Computed values

When Pb₃GaHf₂ (space group P4̄m2, #115) (at 3 GPa) is calculated with GGA-PBEsol (remark: without LO-TO splitting), the highest optical phonon frequency at Γ is 161 cm^-1.
We ran MS1 on TiMg₆O₈ (space group Fm3̄m, #225) (-0.75% uniaxial strain along [001]) and found that its volume is 10.0 Å³ per atom.
We ran OFR2 on CoRhMnSi (space group F4̄3m, #216) and found that its magnetization M is 1.25 μ_B/atom.
We ran PET-OMat-S+D3(BJ) (machine-learned potential) on Au₄Ag₄SeS₃ (space group Cm, #8) (remark: doubtful: the cell and its end members may not have kept one structure) and found that its mixing energy relative to AgAuS and AgAuSe in the P21/m structure is 4.122 meV atom⁻¹.
In experiments on NbInO4 (P2/c), the volume is 11.96 Å³/atom (diffraction). We ran GGA-PBEsol on NbInO₄ (space group Cmmm, #65) and found that its volume is 12.3 Å³ per atom.
When ordered AlP₀.₅Sb₀.₅ (space group Pmc2₁, #26) (+2.4% uniaxial strain along [001]) is calculated with DFT-LDA, the computed minimum direct band gap is 0.763 eV.
When Mg₂C₃ (space group Pnnm, #58) (+4.5% shear strain between [001] and [010]) is calculated with GGA-PBEsol, the ΔE vs. the undeformed cell is 1.828 meV atom⁻¹ and the shearing stress (τ) is 1.044 GPa.
We ran SCAN+rVV10 on NiMoTi₂ (space group P4/mmm, #123) and found that its computed E_gap is 0.00 eV.
When PdZrGe (space group P6̄m2, #187) is calculated with PET-OMat-S (machine-learned potential), the arithmetic mean of the Voigt and Reuss shear moduli is 65.45 GPa, the E_VRH is 170.0 GPa, the elastic tensor component C11 is 263.2 GPa, the elastic tensor component C12 is 117.1 GPa, the elastic tensor component C13 is 91.96 GPa and the elastic tensor component C33 is 173.4 GPa.
We ran PET-MAD-S 1.6 (machine-learned potential) on Sr3AsIBr2 (space group P4/mmm) (remark: without LO-TO splitting) and found that its highest optical phonon frequency at Γ is 160 cm^-1.
When Hg3SSe2 (space group P3m1) is calculated with HSE, the volume is 28.4 Å³ per atom.
We ran r²SCAN on ZrCoAl5 (space group P4/mmm) and found that its E_form is -0.51 eV per atom.
In the lab, CaSi2 (3-layer polytype, R-3m) at ambient pressure shows a band gap of 0 eV (metallic, no gap). When AlB2-type CaSi₂ (space group P6/mmm, #191) (at 2.5 GPa) is calculated with HSE, the computed E_gap is 0.00 eV.
We ran r²SCAN on Hf₃SiO₈ (space group I4̄2m, #121) (on the lattice of Hf3GeO8) and found that its computed minimum direct band gap is 5.196 eV.
We ran WC on Pb2AlNbO6 (space group I4/m) and found that its conduction-band effective mass is 0.57 m_e.
We ran LAK on L12 AgPd₃ (-0.75% biaxial strain in the (001) plane) and found that its electronic DOS in a window of about ±0.2 eV centered on the Fermi energy is 0.965 states/eV per atom.
We ran Stillinger-Weber (force field) on ZnCd₂Se₃ (space group Imm2, #44) (remark: without LO-TO splitting) and found that its highest optical phonon frequency at Γ is 311 cm^-1.
We ran GGA-PBEsol on ZnBeSe₂ (space group Pna2₁, #33) and found that its volume is 19.4 Å³ per atom.
We ran DFT-LDA on In₄NPAs₂ (space group R3m, #160) (-1% uniaxial strain along [1-100]) and found that its electronic DOS in a window of about ±0.2 eV centered on the Fermi energy is 0.097 states/eV per atom, its ΔE vs. the undeformed cell is 0.521 meV atom⁻¹ and its axial stress under uniaxial loading (tensile positive) is -0.733 GPa.
We ran GGA-PBEsol on Zr3AuZn2 (space group P4mm) and found that its electron-phonon resistivity at 300 K is 52.0 micro-ohm cm.
When CaCd2ZnTe4 (space group R3m) is calculated with AM05, the volume is 35.0 Å³ per atom.
We ran SevenNet-0 (machine-learned potential) on IrNbHfTi (space group F4̄3m, #216) and found that its longitudinal wave speed cL in a polycrystal is 4.081 km s⁻¹, its transverse elastic wave velocity in the polycrystal is 0.881 km s⁻¹ and its elastic Debye temperature θD is 116.1 K.
We ran CAM-B3LYP on Cu2CdGeS2Se2 (space group Fmm2) (-3.6% biaxial strain in the (001) plane) and found that its computed minimum direct band gap is 3.955 eV, its ΔE vs. the undeformed cell is 16.79 meV atom⁻¹ and its average in-plane normal stress (+ tensile, − compressive) is -3.499 GPa.
When Sn₂Sr₃BaS₈ (space group C2, #5) is calculated with HSE, the E_form is -1.56 eV per atom.